DFT results

Formula & Space group & Case & Method & Theoretical smallest direct gap [eV] & measured \\
\hline
Ca2BiTaO6 & I4/m & at 5 GPa & HSE06@PBE & 3.652 & - \\
NaLiTaNbO$_6$ & R3 & ε$_{biax}$ = +1% in the (10$\bar{1}$0) plane & PBE0@PBE & 5.754 & - \\
SiGe & Pmma & -0.8% axial strain in the [001] direction & HSE06 & 1.151 & - \\
platinum ditelluride & - & two-dimensional crystal, uniaxial ε = +2.25% along the shortest lattice translation & PBE0@PBE & 1.788 & - \\
AgCu$_3$O$_2$ & Cmce & ε$_{biax}$ = +2% in the (001) plane & PBE0 & 2.633 & - \\
ScNbO4 & P-4m2 & on the lattice of YNbO4 & HSEsol & 3.317 & ScNbO4 (P2/c): optical gap 4.8 eV (from a fit with excitons, not a Tauc plot, at room temperature, by diffuse reflectance, on a powder) \\
KLaSn$_2$O$_6$ & P4/mmm & - & PBEsol & 2.027 & - \\
γ-copper monoiodide & F$\bar{4}$3m & - & GW (G₀W₀@PBE) & 2.144 & band gap 3.1 eV (zincblende) \\
WSTe & R3m & - & r²SCAN+rVV10 & 1.663 & - \\
BaCaTi$_2$O$_6$ & Amm2 & keeping the BaSrTi$_2$O$_6$ lattice & B3LYP & 3.894 & - \\
Ge$_2$Ga$_2$O$_5$ & P$\bar{3}$m1 & - & LDA & 0.752 & - \\
wurtzite AlN & P63mc & +1% uniaxial strain along [11-20] & GW (G₀W₀@PBE) & 5.722 & unstrained AlN (wurtzite, P63mc): band gap 6.2 eV (298 K) \\